Simulation summary

When an isolated pair of neutral Al and Cl atoms (lowest electronic state found, relative to the separate atoms) is calculated with scalar-relativistic MP2 (remark: not checked against measurements), the interaction energy at a separation of 0.4 Å is 1082.0 eV, the interaction energy at a separation of 0.45 Å is 798.6 eV, the interaction energy at a separation of 0.5 Å is 588.1 eV, the interaction energy at a separation of 0.6 Å is 335.9 eV, the interaction energy at a separation of 0.7 Å is 206.1 eV and the interaction energy at a separation of 0.8 Å is 134.1 eV.
We ran PBEsol on rescaled r²SCAN geometries on a freestanding (110) thin film (t = 1.24 nm) of cubic CoSi (cobalt monosilicide) (P213) (24 atomic layers, both faces Si-terminated and cut 0.58 Å above the next Co/Si layer) (remark: functionals differ widely on its moments) and found that its highest atom-resolved magnetic moment is 0.26 μB, its lowest site magnetic moment (largest moment taken as positive) is 0.00 μB and its sum of local magnetic moments per 32-atom cell is 1.34 μB.
When an O atom (neighbours Ga at 1.88 Å (which has 4 O), Ga at 1.92 Å (4 O), Ga at 1.96 Å (4 O); 1.71 Å from the defect) at an O vacancy (charge +1; the missing O was bonded to 3 Ga; nearest metals Ga at 1.8 Å, Ga at 1.8 Å, Ga at 2.1 Å, Ga at 3.6 Å and Ga at 3.7 Å) in amorphous ternary oxide containing indium and gallium in a mole ratio of 1 to 5 is calculated with LAK on r²SCAN geometries (remark: not checked against measurements; a learned potential made the glass; this form is never the stable one in HSE06), the isotropic hyperfine interaction constant of the ¹⁷O nucleus is -95.0 MHz, the principal ¹⁷O hyperfine coupling constant of smallest magnitude is -86.0 MHz, the ¹⁷O HFC tensor principal value of intermediate magnitude is -87.0 MHz and the ¹⁷O hyperfine principal value (largest in magnitude) is -112 MHz.
When the reaction NH3(g) → NH2* + H* (dissociative adsorption; NH2 goes to the In atom and H to the N atom) at two bonded surface atoms (bare In and bare N) on clean InN(10-10) (1.61 nm² cell) is calculated with r²SCAN+rVV10, the zero-point correction to Ea from the adsorbed state is -0.14 eV, the zero-point vibrational energy (ZPVE) correction to the TS energy, relative to the separated reactants is -0.04 eV, the zero-point vibrational contribution to ΔE_ads in the pre-reaction state is 0.10 eV and the zero-point correction to ΔE_rxn, from the separated reactants to the product is 0.09 eV.
When ZrO2 with the monoclinic P21/c structure and 6.25% cationic substitution by Ce (clamped to the polar phase's (001) plane at 0% biaxial strain, in its own lowest orientation, one quasi-random Zr30Ce2O64 cell) is calculated with r²SCAN+rVV10 (remark: not checked against measurements), the average clamped static dielectric constant is 20.7, the strain-clamped static relative permittivity normal to the film, longest cell axis out of plane and unique twofold axis in plane is 17.4, the tr(ε∞)/3 is 5.03, the minimum principal value of the static relative permittivity tensor at fixed strain is 17.1, the second-largest principal static permittivity at constant strain is 22.0 and the highest principal static k value at fixed strain is 23.0.
When AlB2-type zirconium diboride (P6/mmm) (r2SCAN structure) is calculated with r2SCAN meta-GGA, the average Fermi velocity is 9.63 ×10⁵ m/s.
We ran r2SCAN meta-GGA on an isolated [10-10] wire in vacuum, 0.46 nm in diameter, of hexagonal WC (tungsten carbide) (P-6m2) (8 atoms per repeat, as W4C4, 300 K, current along the wire) (remark: not checked against measurements; partly reconstructed from the ideal cut; gapped, so only thermal carriers conduct and the value is very unsure) and found that its G_ball is 0.000 G₀, its ballistic conductance per unit cross-sectional area is 0.000 ×10¹⁵ S/m², its ballistic conductance per unit area relative to bulk is 0.0001 and its ratio of electrical conductivity to that of the bulk for a common constant relaxation time is 0.000.
When an isolated pair of neutral Rh and La atoms (lowest electronic state found, head-on collision, by centre-of-mass energy) is calculated with scalar-relativistic MP2 (remark: not checked against measurements; less sure, as one determinant describes the pair poorly; far from CCSD(T), as second order isn't enough), the distance of closest approach r0 at E = 1 eV is 1.670 Å, the distance of closest approach r0 at E = 3 eV is 1.636 Å and the distance of closest approach r0 at E = 10 eV is 1.546 Å.
We ran LAK + Boltzmann transport with a constant mean free path on cubic Ir3Ge7 (Im-3m) (r2SCAN structure) (remark: the same calculation in r2SCAN missed its lab check; its Fermi surface is small, so slight doping could change this greatly) and found that its ordinary RH (295 K, B → 0) is 299 ×10⁻¹⁰ m³/C.
We ran transition-state theory on ωB97M-V//r²SCAN+rVV10 on the reaction O-H* + Hf(OtBu)4 → O-Hf(OtBu)3* + tBuOH (Hf(OtBu)4 = tetrakis(tert-butoxo)hafnium) at a full inhibitor layer of (dimethylamino)trimethylsilane (bound by SiMe3(NMe2) + H* → SiC3H9* + C2H7N; 2.5 per nm²), less one molecule per cell, on OH-terminated amorphous HfO2 (6.7 OH nm⁻²) (1.19 nm² cell, gas at 10 Pa) (remark: not checked against measurements; one patch of a glass that a learned potential made; with estimated vibrations) and found that its log10(k_rev/s⁻¹) at 250 °C is 10.5 and its log10 of the reaction probability at 250 °C is -12.2.
When the gas-phase dissociative ionization e⁻ + SiMe3(tBu) → SiMe3⁺ + tBu + 2 e⁻ is calculated with B2GP-PLYP-D3(BJ)//ωB97X-D3(BJ) (remark: not checked against measurements), the thermochemical threshold at 0 K is 9.63 eV.
When the jump of one host Al atom into a neighboring Al vacancy in AuAl2 (Fm-3m) (3.01 Å jump with fractional vector 0, 0, 0.5) is calculated with RPBE + a wind-force scattering model (remark: the same calculation in r2SCAN missed its lab check), the electromigration wind-force coefficient K, Z*_wind × ρ, with j parallel to the jump vector (negative = force in the direction of electron flow) is -73 uOhm cm.
We ran r²SCAN+rVV10//rev-vdW-DF2 on the dissociation of adsorbed CH3CO into adsorbed CH2CO and H on Co(0001) (remark: the same calculation in rev-vdW-DF2 missed its lab check) and found that its forward activation barrier from the adsorbed reactant is 0.88 eV.
We ran HSE06 on r²SCAN geometries on an O atom (bonded to 1 In and 3 Zn at 1.90 to 2.22 Å) in amorphous ternary oxide containing indium and zinc in a mole ratio of 1 to 3 (defect-free, quenched sample 2) (remark: such values missed their lab check; a learned potential made the glass) and found that its ¹⁷O quadrupolar coupling constant C_Q is 3.47 MHz.
As measured, BaZrO3 (Pm-3m) has a band gap of 4.93 eV (powder, diffuse reflectance). When tetragonal BaZrO3 (barium zirconate) (I4/mcm) is calculated with DD-PBE0 on r²SCAN+rVV10 geometries (remark: its symmetry isn't settled), the calculated band gap is 5.1 eV.
We ran r²SCAN-D4/SMD//B3LYP-D4 with 12 explicit outer waters on the aqueous equilibrium [Ti(C2O4)(OH)2(H2O)2] ⇌ [Ti(C2O4)(OH)3(H2O)]⁻ + H⁺ (ligand, in any protonation state: oxalate) (remark: the same calculation in ωB97M-V/SMD missed its lab check; the method's mean absolute error on like measurements is 2.6 log units) and found that its acid dissociation constant (pKa) at 25 °C is 2.5.
We ran harmonic transition-state theory on r²SCAN+rVV10//rev-vdW-DF2 on the dissociation of adsorbed SiHI into adsorbed SiH and I on Si/Ti-terminated C54 TiSi2(131) (a < b < c setting) (remark: the same calculation in rev-vdW-DF2 missed its lab check on barriers) and found that its 200 °C forward rate constant, log10(k/s⁻¹) is 11.7, its 300 °C forward rate constant, log10(k/s⁻¹) is 11.8, its 400 °C forward rate constant, log10(k/s⁻¹) is 11.9 and its log₁₀(k_−1/s⁻¹), reverse step, per site with θ = 1 for each reacting adsorbate, T = 300 °C is 8.0.
When AlN(10-10), with one NH2 on each top Al and one H on each top N, after adsorbing 2.2 HCl per nm² (0.93 nm² cell) is calculated with r²SCAN+rVV10, the VBM of the upper half of the slab vs. vacuum is -6.53 eV and the LUMO energy of the top half of the slab with respect to the vacuum level is -2.01 eV.
We ran RPBE//rev-vdW-DF2 on splitting of CH2C(C)C(C)CO* into co-products CH2C(C)CC* and CO* on the (0001) face of ruthenium and found that its forward activation barrier from the adsorbed reactant is 0.71 eV.
When single Na atom on defective monolayer h-BN (free-standing, 4-atom vacancy: one B and its three first neighbours) (where it lands) is calculated with r²SCAN+rVV10, the net Bader charge of Na is 0.86 e, the Hirshfeld moment on Na is 0.08 μB, the M_tot is 1 μB and the minimum Na–B separation is 2.60 Å.
When the Zn_i defect in Ge (germanium) (net spin 1 μB at charge +1 and 0 μB at charge 0) is calculated with DD-r²SCAN, the ε(+/0) − Ev is 0.36 eV and the Ec − ε(+/0) is 0.34 eV.
When a surface O atom (bonded to Ir, and to C of the adsorbate; 0.9 Å above the adsorbate-free surface's top heavy atom) beside intact adsorbed CF on Ir(111), with a quarter layer of O in fcc hollows (2×2) (coverage 0.98 per nm²) is calculated with r²SCAN on r²SCAN+rVV10 geometries (remark: at best metastable, as a reacted form is lower; a bond of the surface opens), the ground-state q_Bader(O) is -1.11 e and the Bader atomic charge q(O) in the core-hole final state, hole charge counted is -0.73 e.
We ran rev-vdW-DF2 on SiIOC(CH3)(CHC(CH3)(O))(a) fragmentation to acac(a) + SiI(a) on (011)-oriented IrSi with a terminating layer of Si (axes chosen so that b < a < c) (acac: acetylacetonate) (remark: this method missed its lab check; a much lower path may exist) and found that its forward activation barrier from the adsorbed reactant is 1.28 eV.
When gaseous ZrF3Cl (name: chlorotrifluorozirconium) is calculated with binary-encounter-Bethe (BEB) theory on Hartree-Fock orbitals with an ωB97M-V threshold (remark: not checked against measurements; Hartree-Fock's electronic state may differ from DFT's), the electron collisional ionisation rate coefficient in a Maxwellian plasma with kT_e = 2 eV is 6.2e-17 m³/s, the electron collisional ionisation rate coefficient in a Maxwellian plasma with kT_e = 3 eV is 7.5e-16 m³/s, the electron collisional ionisation rate coefficient in a Maxwellian plasma with kT_e = 5 eV is 6.7e-15 m³/s and the electron collisional ionisation rate coefficient in a Maxwellian plasma with kT_e = 10 eV is 4.5e-14 m³/s.
When the gas-phase reaction AlClF2 → AlClF + F is calculated with a collision-limit estimate on CCSD(T)//PBE0-D3(BJ) with Lindemann falloff (remark: not checked against measurements), the log10 of the upper-bound first-order rate constant (s⁻¹) at 300 °C under 100 Pa of N2 is -44.5.
We ran r²SCAN molecular dynamics on one impact of a neutral 14.3 eV Xe atom on Pt(111) without adsorbates (incident at 45° from the normal, on a line that passes 1.37 Å from Pt at the top and 0.74 Å from Pt at the top, slab at 0 K, depths below the host's highest atom, negative above it) (remark: one trajectory, not a mean) and found that its projectile depth after 83.8 fs is -1.86 Å, its projectile depth after 91.5 fs is -1.80 Å, its projectile depth after 147.8 fs is -2.28 Å, its projectile depth after 202.4 fs is -3.14 Å, its projectile depth after 238.6 fs is -3.74 Å and its projectile depth after 293 fs is -4.65 Å.
We ran scalar-relativistic r²SCAN on an isolated pair of neutral Zr and Sb atoms (lowest electronic state found, the interaction energy over the bare nuclei's repulsion) (remark: not checked against measurements) and found that its screening function at an interatomic distance of 0.8 Å is 0.0164, its screening function at an interatomic distance of 0.9 Å is 0.0115 and its screening function at an interatomic distance of 1 Å is 0.00830.
When the W_i defect in Si (silicon) (in its lowest form at each charge) is calculated with DD-r²SCAN, the lowest eigenvalue of the elastic dipole tensor in charge state +1, with the Fermi level at the VBM (positive for lattice expansion) is 2.9 eV, the intermediate principal value of the elastic dipole tensor (positive = expansive) for charge state +1, Fermi level at the VBM is 2.9 eV and the P_max(q = +1, EF = E_VBM), largest eigenvalue of the elastic dipole tensor (positive = expansion) is 3.2 eV.
When an O atom (in ClMoO2; bonded to Mo) of reacted MoO2Cl2 (split into ClMoO2 (on F, O and Zn) and Cl (on Zn)) on fluorinated wurtzite ZnO(10-10), with 11.9 F per nm² (coverage 0.75 per nm²) is calculated with r²SCAN ΔSCF on r²SCAN+rVV10 geometries (remark: its lab check passed, but had no case like this; the surface is metastable, as it has a lower form; other products may be lower; less sure, as electrons probably drifted into a level that the hole pulls down), the O 1s binding energy (referenced to the vacuum level of the adsorbate-free surface, calibrated to one measured line) is 537.91 eV, the O 1s core-level shift with respect to the substrate line is 0.73 eV and the relaxation contribution to the O 1s chemical shift with respect to the substrate peak is -0.01 eV.
When the first transition state in the aqueous cleavage of the Si-N bond of Si(SiH3)(NH2)2-NHSiH3 (a cluster model of silicon-rich nitride) by water (3 further explicit waters, in pure water, associative path; at this point: Si-O forms) is calculated with ωB97M-V/SMD//B3LYP-D4, the Wiberg index of the scissile Si–N bond to the leaving group is 0.81, the IAO charge on the central Si atom is 1.34 e, the leaving-nitrogen IAO charge is -1.18 e and the Si-O Wiberg bond order (forming bond) is 0.11.
We ran RPBE + transition-state theory with r²SCAN vibrations on the Al vacancy on Al/Nb-terminated D022 Al3Nb(112) (ideal cut) (remark: the same calculation in r2SCAN missed its lab check on pure metals' adatoms; its lowest form is Nb vacancy plus Nb on Al's site) and found that its log10 of the [11-1]-direction defect diffusion coefficient in cm²/s at 300 °C is -15.3, its log10 of the surface diffusion coefficient for mass transport times layer thickness, δD_s in cm³/s, at 100 °C along [11-1] for the stoichiometric crystal is -47.9, its log10 of the surface diffusion coefficient for mass transport times layer thickness, δD_s in cm³/s, at 300 °C along [11-1] for the stoichiometric crystal is -34.2 and its log10 of the surface diffusion coefficient for mass transport times layer thickness, δD_s in cm³/s, at 400 °C along [11-1] for the stoichiometric crystal is -30.4.
We ran B2GP-PLYP-D3(BJ)//ωB97X-D3(BJ) on the gas-phase reaction e + RhCl2(OH) → OH⁺ + RhCl2 + 2e (remark: not checked against measurements; a ground state's spin is unsure) and found that its thermochemical threshold at 0 K is 15.33 eV.